DFT results

1. Be2SiS4 in P21, no. 4: r2SCAN+rVV10 theoretical bandgap 3.09 eV
2. Li3SrNiBi5 in C2/m, no. 12: r2SCAN+rVV10 theoretical bandgap 0.00 eV
3. AgHgZnInS4 in I-4, no. 82: DFT (r2SCAN) theoretical bandgap 0.72 eV
4. CaRe6Si4 in P-6m2, no. 187: DFT (r2SCAN) theoretical bandgap 0.00 eV
5. Mg3TeSe2 in Cc, no. 9: DD-RSH-CAM with spin-orbit coupling theoretical bandgap 3.89 eV
6. RbBiSb in C2/m: hybrid DFT (HSE06) theoretical bandgap 0.53 eV
7. K2PdO2 in Immm, no. 71: DFT-PBEsol theoretical bandgap 1.43 eV
8. Zn3FeSe4 in Pmm2, no. 25: hybrid DFT (HSE06) theoretical bandgap 2.52 eV
9. Bi2SnS4 in P63mc, no. 186: hybrid DFT (HSE06) theoretical bandgap 1.12 eV; vs experimental value: Bi2SnS4 (hexagonal): band gap 0.54 eV
10. Tl2InGaTe4 in C2/c: hybrid DFT (HSE06) theoretical bandgap 1.08 eV; vs experimental value: Tl2InGaTe4 (alloy, I4/mcm): band gap 0.88 eV (photocurrent spectrum)
11. Mg2BiI in I-42d, no. 122: hybrid DFT (HSE06) theoretical bandgap 1.51 eV
12. Zn2AuInTe4 in Pmn21, no. 31: hybrid DFT (HSE06) theoretical bandgap 1.05 eV
13. NaLi2ErO3 in P21/c, no. 14: DFT (r2SCAN) (remark: 4f levels left out) theoretical bandgap 5.40 eV
14. Cs2CuCdGaS4 in Ima2, no. 46: hybrid DFT (HSE06) theoretical bandgap 2.97 eV
15. LiGeS in P-3m1, no. 164: DFT (r2SCAN) theoretical bandgap 0.00 eV
16. ordered Ba0.5Ca0.5Tl3 in P4/mmm, no. 123: DFT (r2SCAN) theoretical bandgap 0.00 eV
17. Cs3SrSiSe2S2I in P21/c, no. 14: hybrid DFT (HSE06) theoretical bandgap 3.78 eV
18. CsCuO in I41/acd, no. 142: r2SCAN+U theoretical bandgap 2.24 eV
19. AgZn2BO4 in I-42m, no. 121: hybrid DFT (HSE06) theoretical bandgap 2.13 eV
20. ScSbO4 in P2/c, no. 13: DD-r2SCANH with spin-orbit coupling theoretical bandgap 5.85 eV
21. spinel CoRh2S4: r2SCAN+rVV10 theoretical bandgap 0.41 eV
22. LuAu2ScSe2S2 in Pmc21, no. 26: r2SCANh theoretical bandgap 2.41 eV
23. ordered SiAs0.5P0.5 in R3m, no. 160: hybrid DFT (HSE06) theoretical bandgap 0.83 eV
24. titanium difluoride (TiF2) in P63/mmc, no. 194: hybrid DFT (HSE06) theoretical bandgap 2.16 eV
25. Cd2Te3O8 in C2/c: hybrid DFT (HSE06) theoretical bandgap 4.71 eV
26. silver niobate (AgNbO3) in R3c, no. 161: G0W0 with spin-orbit coupling theoretical bandgap 3.41 eV; vs experimental value: AgNbO3 (perovskite): band gap 2.8 eV
27. NdTa7O19 in P1: hybrid DFT (HSE06) (remark: 4f levels left out) theoretical bandgap 3.91 eV
28. zircon-type tantalum borate: r2SCANh theoretical bandgap 4.98 eV
29. Be2PCl in Cc, no. 9: DFT (r2SCAN) theoretical bandgap 3.01 eV
30. In4SnS4 in Pa-3: HSEsol theoretical bandgap 2.18 eV
31. Ag2Be6GaAlO10 in P-3m1: hybrid DFT (HSE06) theoretical bandgap 3.45 eV
32. Ni2Pd5 in I4/mmm, no. 139: DFT (r2SCAN) theoretical bandgap 0.00 eV